According to DFT-r2SCAN, Ta<sub>4</sub>Mo<sub>3</sub> (C2/m) (ε<sub>biax</sub> = -0.5% in the (001) plane) has an a-axis length of 10.29 Å, a b of 3.209 Å, a lattice parameter c of 7.203 Å, a density ρ of 14.26 g cm⁻³, an average nearest-neighbor distance ⟨d<sub>NN</sub>⟩ of 2.745 Å and a shortest Mo–neighbor distance in the first coordination shell of 2.719 Å. According to DFT-r2SCAN, LaCoIr (Imma) (at 5 GPa) has an a-axis length of 5.160 Å, a b of 5.421 Å, a lattice parameter c of 7.252 Å, a density ρ of 12.77 g cm⁻³, an average nearest-neighbor distance ⟨d<sub>NN</sub>⟩ of 2.721 Å and a shortest Ir–neighbor distance in the first coordination shell of 2.605 Å. At the DFT-HSE06 level, Cd<sub>2</sub>HgS<sub>2</sub>Te (Cm) (at a pressure of 1 GPa) shows an a-axis length of 14.28 Å, a b of 4.304 Å, a lattice parameter c of 6.062 Å, a density ρ of 6.074 g cm⁻³, an average nearest-neighbor distance ⟨d<sub>NN</sub>⟩ of 2.585 Å and a shortest Hg–neighbor distance in the first coordination shell of 2.566 Å. At the DFT-r2SCAN level, Nb<sub>7</sub>Co<sub>6</sub> (R-3m) (at a pressure of 4 GPa) shows an a-axis length of 4.923 Å, a lattice parameter c of 25.70 Å, a density ρ of 9.268 g cm⁻³, an average nearest-neighbor distance ⟨d<sub>NN</sub>⟩ of 2.514 Å, a shortest Nb–neighbor distance in the first coordination shell of 2.486 Å and a first-shell Nb bond distance (max.) of 3.126 Å. According to r2SCAN+D3(BJ), C<sub>2</sub>H<sub>6</sub>Br<sub>5</sub>SeTa (Cmc2<sub>1</sub>) (at a pressure of 4 GPa) has an a-axis length of 8.044 Å, a b of 11.41 Å, a lattice parameter c of 10.72 Å, a density ρ of 4.654 g cm⁻³, an average nearest-neighbor distance ⟨d<sub>NN</sub>⟩ of 1.685 Å and a shortest C–neighbor distance in the first coordination shell of 1.083 Å. At the DFT-PBEsol level, TiCo<sub>6</sub>Al<sub>6</sub> (Immm) (ε<sub>biax</sub> = +1% in the (001) plane) shows an a-axis length of 4.912 Å, a b of 8.066 Å, a lattice parameter c of 8.277 Å, a density ρ of 5.705 g cm⁻³, an average nearest-neighbor distance ⟨d<sub>NN</sub>⟩ of 2.454 Å and a shortest Ti–neighbor distance in the first coordination shell of 2.660 Å. According to r2SCAN+rVV10, Ti2ZrSe5Te (P3m1) (-3% biaxial strain in the (0001) plane) has an a-axis length of 3.564 Å, a lattice parameter c of 18.98 Å, a density ρ of 5.643 g cm⁻³, an average nearest-neighbor distance ⟨d<sub>NN</sub>⟩ of 2.603 Å, a shortest Se–neighbor distance in the first coordination shell of 2.516 Å and a first-shell Se bond distance (max.) of 2.654 Å. According to DFT-r2SCAN, Ti3Pt3GeSi2 (Imm2) has an a-axis length of 4.168 Å, a b of 12.51 Å, a lattice parameter c of 5.898 Å, a density ρ of 9.263 g cm⁻³ and an average nearest-neighbor distance ⟨d<sub>NN</sub>⟩ of 2.527 Å. At the DFT-r2SCAN level, La<sub>2</sub>IrIn<sub>8</sub> (P4/mmm) (+2% [110] uniaxial strain) shows an a-axis length of 4.765 Å, a lattice parameter c of 12.37 Å, a density ρ of 8.214 g cm⁻³, an average nearest-neighbor distance ⟨d<sub>NN</sub>⟩ of 3.082 Å, a shortest In–neighbor distance in the first coordination shell of 2.794 Å and a first-shell In bond distance (max.) of 3.413 Å. Measurements on La2IrIn8 (P4/mmm) find a = 4.703, c = 12.36 Å (powder X-ray diffraction of In-flux-grown crystals). At the DFT-HSE06 level, Pb<sub>2</sub>STe (R-3m) (ordered, space group R3m, 50% unlike pairs) shows an a-axis length of 4.407 Å, a lattice parameter c of 43.19 Å, a density ρ of 7.873 g cm⁻³ and an average nearest-neighbor distance ⟨d<sub>NN</sub>⟩ of 3.068 Å. According to DFT-PBEsol, MgSn<sub>2</sub>As<sub>2</sub> (Cmc2<sub>1</sub>) (+2% [100] uniaxial strain) has an a-axis length of 4.505 Å, a b of 16.00 Å, a lattice parameter c of 6.645 Å, a density ρ of 5.706 g cm⁻³, an average nearest-neighbor distance ⟨d<sub>NN</sub>⟩ of 2.772 Å and a shortest As–neighbor distance in the first coordination shell of 2.692 Å. According to HSE06+D3, C<sub>6</sub>H<sub>10</sub>Cl<sub>4</sub>N<sub>4</sub>Sn (P-1) (at a pressure of 4 GPa) has an a-axis length of 6.758 Å, a b of 6.797 Å, a lattice parameter c of 7.122 Å, a density ρ of 2.343 g cm⁻³, an average nearest-neighbor distance ⟨d<sub>NN</sub>⟩ of 1.275 Å and a shortest H–neighbor distance in the first coordination shell of 1.037 Å. At the rVV10 level, MnTaSe3 (P21/m) (at 4 GPa) shows an a-axis length of 6.722 Å, a b of 3.398 Å, a lattice parameter c of 9.101 Å, a density ρ of 7.974 g cm⁻³, an average nearest-neighbor distance ⟨d<sub>NN</sub>⟩ of 2.511 Å and a shortest Mn–neighbor distance in the first coordination shell of 2.436 Å. At the DFT-r2SCAN level, InAlPSb (P2<sub>1</sub>/m) (ε<sub>biax</sub> = +2% in the (001) plane) shows an a-axis length of 3.886 Å, a b of 5.070 Å, a lattice parameter c of 9.642 Å, a density ρ of 5.194 g cm⁻³, an average nearest-neighbor distance ⟨d<sub>NN</sub>⟩ of 2.572 Å and a shortest Al–neighbor distance in the first coordination shell of 2.392 Å. At the DFT-r2SCAN level, AlGaN<sub>2</sub> (P3m1) (at a pressure of 3 GPa) shows an a-axis length of 3.131 Å, a lattice parameter c of 5.071 Å, a density ρ of 4.811 g cm⁻³, an average nearest-neighbor distance ⟨d<sub>NN</sub>⟩ of 1.896 Å and an average of the 4 shortest interatomic distances from the Al site of 1.892 Å. According to DFT-r2SCAN, Ag2HgSnSTe3 (Cm) (+0.8% biaxial strain in the (010) plane) has an a-axis length of 8.891 Å, a b of 8.937 Å, a lattice parameter c of 7.739 Å, a density ρ of 6.235 g cm⁻³, an average nearest-neighbor distance ⟨d<sub>NN</sub>⟩ of 2.640 Å and a shortest S–neighbor distance in the first coordination shell of 2.446 Å. At the DFT-r2SCAN level, Sr<sub>4</sub>Pd<sub>8</sub>Bi<sub>3</sub>Sb (Fmm2) shows an a-axis length of 9.525 Å, a b of 14.35 Å, a lattice parameter c of 11.42 Å, a density ρ of 8.297 g cm⁻³, an average nearest-neighbor distance ⟨d<sub>NN</sub>⟩ of 2.817 Å and a shortest Sb–neighbor distance in the first coordination shell of 2.693 Å. At the DFT-PBEsol level, Na<sub>2</sub>AuBi (Cmcm) shows an a-axis length of 9.457 Å, a b of 7.588 Å, a lattice parameter c of 5.825 Å, a density ρ of 7.182 g cm⁻³ and an average nearest-neighbor distance ⟨d<sub>NN</sub>⟩ of 2.978 Å. As measured, it has a = 9.447 Å (single crystal, single-crystal X-ray diffraction, on the paper's own axes). At the DFT-r2SCAN level, Ru3Rh4Co (Amm2) shows an a-axis length of 3.773 Å, a b of 7.537 Å, a lattice parameter c of 7.550 Å, a density ρ of 11.97 g cm⁻³ and an average nearest-neighbor distance ⟨d<sub>NN</sub>⟩ of 2.628 Å. At the DFT-r2SCAN level, Ga<sub>5</sub>Al<sub>3</sub>N<sub>4</sub>As<sub>4</sub> (R3m) shows an a-axis length of 3.584 Å, a lattice parameter c of 71.27 Å, a density ρ of 4.933 g cm⁻³ and an average nearest-neighbor distance ⟨d<sub>NN</sub>⟩ of 2.114 Å. According to DFT-r2SCAN, SnGe<sub>4</sub>Se<sub>5</sub> (C2/m) (-0.5% [100] uniaxial strain) has an a-axis length of 13.32 Å, a b of 4.034 Å, a lattice parameter c of 9.900 Å, a density ρ of 5.761 g cm⁻³, an average nearest-neighbor distance ⟨d<sub>NN</sub>⟩ of 2.762 Å and a shortest Se–neighbor distance in the first coordination shell of 2.712 Å. At the DFT-r2SCAN level, Y<sub>4</sub>Au<sub>4</sub>SiGe<sub>3</sub> (Cm) (ε<sub>biax</sub> = -2.4% in the (010) plane) shows an a-axis length of 16.41 Å, a b of 4.477 Å, a lattice parameter c of 7.415 Å, a density ρ of 9.490 g cm⁻³, an average nearest-neighbor distance ⟨d<sub>NN</sub>⟩ of 2.680 Å and a shortest Si–neighbor distance in the first coordination shell of 2.498 Å. According to DFT-PBEsol, Fe<sub>4</sub>ZnGa<sub>3</sub> (R-3m) has an a-axis length of 4.040 Å, a lattice parameter c of 19.80 Å, a density ρ of 8.860 g cm⁻³, an average nearest-neighbor distance ⟨d<sub>NN</sub>⟩ of 2.467 Å, a shortest Ga–neighbor distance in the first coordination shell of 2.461 Å and a first-shell Ga bond distance (max.) of 2.486 Å. According to DFT-r2SCAN, Ba2HfBiO6 (barium hafnium bismuth oxide) (P-1) (-1.6% biaxial strain in the (010) plane) has an a-axis length of 5.922 Å, a b of 6.063 Å, a lattice parameter c of 5.943 Å, a density ρ of 8.236 g cm⁻³, an average nearest-neighbor distance ⟨d<sub>NN</sub>⟩ of 2.210 Å and a shortest O–neighbor distance in the first coordination shell of 2.058 Å.